DFT results

pyrite-type PdSe2, +2.4% strain applied along the [001] axis by LDA → density of states N(E) averaged over approximately E_F ± 0.4 eV 0.553 states/eV per atom
tetragonal Co1 Ga3 in P42/mnm, +2% strain applied along the [100] axis by PW91 → density of states N(E) averaged over approximately E_F ± 0.4 eV 0.403 states/eV per atom
monoclinic S6 Se2 Sn1 W3 in Pm, (001)-plane biaxial strain: +2% by rev-vdW-DF2 → density of states N(E) averaged over approximately E_F ± 0.4 eV 0.182 states/eV per atom
monoclinic ordered CoGe1.75Si0.25 in C2, -0.75% strain applied along the [100] axis by PBE → density of states N(E) averaged over approximately E_F ± 0.4 eV 0.425 states/eV per atom, E_strain 0.569 meV atom⁻¹, uniaxial stress (tension positive) -1.353 GPa
monoclinic Hf2 Se8 Ta1 Zr1 in P2/m, +1% [010] uniaxial strain, lateral dimensions fixed by r2SCAN (remark: doubtful) → density of states N(E) averaged over approximately E_F ± 0.4 eV 0.246 states/eV per atom
trigonal Re3 Se5 Te3 W1 in P3m1 by rVV10 → density of states N(E) averaged over approximately E_F ± 0.4 eV 0.649 states/eV per atom, spin polarisation of the electronic states near the Fermi level 16.27 %, highest spin magnetic moment among all atomic sites 0.397 μ_B
trigonal Ca1 Mn2 P2 in P-3m1, in the ferromagnetic phase by r2SCAN → density of states N(E) averaged over approximately E_F ± 0.4 eV 0.579 states/eV per atom, spin polarisation of the electronic states near the Fermi level -17.73 %, highest spin magnetic moment among all atomic sites 2.628 μ_B
monoclinic Mo3 S6 Se2 Ta1 in Pm, (001)-plane biaxial strain: -1% by PBE+D3(BJ) (remark: doubtful) → density of states N(E) averaged over approximately E_F ± 0.4 eV 0.259 states/eV per atom
tetragonal Fe1 Li2 Te2 in P-4m2, ferromagnetic (100) sheets with alternating magnetization by PBE (remark: doubtful) → density of states N(E) averaged over approximately E_F ± 0.4 eV 0.617 states/eV per atom
tetragonal Al1 Ga1 Ti1 in I41md, +1% strain applied along the [001] axis by PBEsol → density of states N(E) averaged over approximately E_F ± 0.4 eV 0.433 states/eV per atom, E_strain 0.815 meV atom⁻¹, uniaxial stress (tension positive) 1.932 GPa
hexagonal Sb3 Th5 in P63/mcm, under an applied pressure of 8 GPa by WC → density of states N(E) averaged over approximately E_F ± 0.4 eV 1.071 states/eV per atom
monoclinic ordered Si0.5Ge2.5Sb4 in Pm by AM05 → density of states N(E) averaged over approximately E_F ± 0.4 eV 0.364 states/eV per atom
monoclinic Ni1 Pd2 Pt5 Si8 in Pm, +1.2% strain applied along the [010] axis by r2SCAN → density of states N(E) averaged over approximately E_F ± 0.4 eV 0.259 states/eV per atom
rhombohedral C3 Ge4 Si7 in R3m by r2SCAN → density of states N(E) averaged over approximately E_F ± 0.4 eV 0.106 states/eV per atom
monoclinic S7 Se1 Sn2 V2 in Cm, in the ferromagnetic phase by revPBE → density of states N(E) averaged over approximately E_F ± 0.4 eV 0.477 states/eV per atom, spin polarisation of the electronic states near the Fermi level 49.51 %, highest spin magnetic moment among all atomic sites 1.004 μ_B
monoclinic Mo5 N6 Ta1 in C2/m, (001)-plane biaxial strain: +1% by PBE → density of states N(E) averaged over approximately E_F ± 0.4 eV 0.413 states/eV per atom
orthorhombic Al8 Co1 Cu1 Rh2 in Cmmm, (100) in-plane biaxial strain of -3%, no out-of-plane cell relaxation by PBE → density of states N(E) averaged over approximately E_F ± 0.4 eV 0.412 states/eV per atom, E_strain 25.63 meV atom⁻¹, mean in-plane stress σ_∥ (positive = tensile) -8.908 GPa
orthorhombic Sb1 Te4 V1 in Pmn21 by PBE+D3(BJ) → density of states N(E) averaged over approximately E_F ± 0.4 eV 0.733 states/eV per atom
Ta2Nb5C7 in C2/m, C2/m order with 33% unlike pairs by PBE → density of states N(E) averaged over approximately E_F ± 0.4 eV 0.353 states/eV per atom
Nb2VN3 in C2/m, +3% biaxial strain in the (001) plane by PBEsol → density of states N(E) averaged over approximately E_F ± 0.4 eV 0.323 states/eV per atom, E_strain 33.97 meV atom⁻¹, mean in-plane stress σ_∥ (positive = tensile) 17.78 GPa
WNiSi in Amm2, +4.5% shear strain between [010] and [100] by PBE → density of states N(E) averaged over approximately E_F ± 0.4 eV 0.613 states/eV per atom, E_strain 9.057 meV atom⁻¹, stress in shear 5.066 GPa
Sn4SSe5Te2 in P3m1, +3% biaxial strain in the (0001) plane by PBE+D3 → density of states N(E) averaged over approximately E_F ± 0.4 eV 0.329 states/eV per atom, mean in-plane stress σ_∥ (positive = tensile) 1.677 GPa
rhombohedral Co1 Ir1 O6 Sr3 in R-3c by PBEsol → density of states N(E) averaged over approximately E_F ± 0.4 eV 0.480 states/eV per atom, spin polarisation of the electronic states near the Fermi level -55.30 %, highest spin magnetic moment among all atomic sites 2.613 μ_B; vs experiment: ordered moment 3.6 μB (for Co, 4 K, neutron powder diffraction)
rhombohedral Co1 Ni3 Si8 in R-3m, under +3.38% shear between [1-100] and [11-20] by PBE → density of states N(E) averaged over approximately E_F ± 0.4 eV 0.236 states/eV per atom, E_strain 3.339 meV atom⁻¹, stress in shear 2.430 GPa